According to PBE+D3(BJ), a sheet of As2Te3 (C2/m) (2 layers) has an ionisation energy of 4.7 eV.
According to revPBE, the (112̄0) surface of ilmenite-type cadmium metastannate (5.5 Å film) has an ionisation energy of 6.3 eV.
At the HSE06 level, the (112̄0) surface of ordered Ga₀.₅Al₀.₅As₀.₅Sb₀.₅ (R3m) (10.5 Å film) shows an ionisation energy of 5.2 eV.
According to PBE, the (112̄0) surface of Al₃NPAs (P3m1) (5.5 Å film) has an ionisation energy of 5.3 eV.
According to PBE+D3, the (100) surface of Cd₂HgF₆ (Immm) (7.7 Å film) has an ionisation energy of 7.0 eV.
At the PBEsol level, the (100) surface of ordered Ge₀.₂₅Si₀.₇₅ (C2/m) (6.3 Å film, hydrogen-capped) shows an ionisation energy of 4.8 eV.
According to r2SCAN, a sheet of In6Te3SeS2 (remark: doubtful) has an ionisation energy of 5.9 eV.
According to HSE06@PBE, a (001) film of PbSe (about 9 Å thick) has an ionisation energy of 4.6 eV.
According to r2SCAN, the (112̄0) surface of ordered In₀.₆Ga₀.₄As₀.₆Sb₀.₄ (R3m) (4.3 Å film) has an ionisation energy of 5.2 eV.
At the rev-vdW-DF2 level, a nanosheet of alpha-tin monosulfide (1 layer) shows an ionisation energy of 4.8 eV. Experimentally, SnS (Pnma) has an ionisation energy of 4.71 eV (single crystal, 300 K, XPS).
At the LDA level, the (010) surface of β-Mn2V2O7 (C2/m) (12.8 Å film) shows an ionisation energy of 5.2 eV. As measured, Mn2V2O7 (phase not stated) has an ionisation energy of 5.5 eV (film, n-type, undoped, UPS).
At the PBE+D3(BJ) level, the (010) surface of InGaS₃ (Cm) (3.8 Å film) shows an ionisation energy of 5.9 eV.
At the PBE level, the (112̄0) surface of rhombohedral antimony (6.5 Å film) shows an ionisation energy of 4.6 eV.
According to PBE, the (010) surface of ordered Cd₀.₅Zn₀.₅Se (Cm) (6.2 Å film) has an ionisation energy of 5.8 eV.
According to PBE+D3(BJ), a nanosheet of ordered InSe₀.₅S₀.₅ (Cm) (1 layer) (remark: doubtful) has an ionisation energy of 6.1 eV.
At the r2SCAN level, a nanosheet of ordered MoSe₁.₂₅S₀.₂₅Te₀.₅ (remark: doubtful) shows an ionisation energy of 5.3 eV.
At the PBE level, a film with its surfaces parallel to the (001) planes of KF (potassium fluoride) (about 14 Å thick) shows an ionisation energy of 6.0 eV.
According to r2SCAN, the (110) surface of Pb4CdTe5 (I4/m) (7.1 Å film) has an ionisation energy of 4.5 eV.
At the LAK level, a film with its surfaces parallel to the (101̄0) planes of AlAs (aluminum arsenide) (about 14 Å thick, with N for the outermost As) shows an ionisation energy of 4.9 eV.
According to revPBE, a sheet of Ge2TeSe has an ionisation energy of 4.2 eV.
According to r2SCAN, the (110) surface of C (Fd-3m) (7.5 Å film, hydrogen-capped) has an ionisation energy of 3.2 eV.
According to PBEsol, the (100) surface of ordered Ba₀.₅Sr₀.₅F₂ (P4/nmm) (4.2 Å film) has an ionisation energy of 6.9 eV.
According to HSE06@PBE, a film with its surfaces parallel to the (0001) planes of GaAlO₃ (about 9 Å thick, with Bi for the outermost Ga) has an ionisation energy of 5.7 eV.
According to WC, the (110) surface of AlSb (aluminum antimonide) (15.2 Å film) has an ionisation energy of 4.9 eV. When it is measured, the ionisation energy is 5.22 eV ((110) face).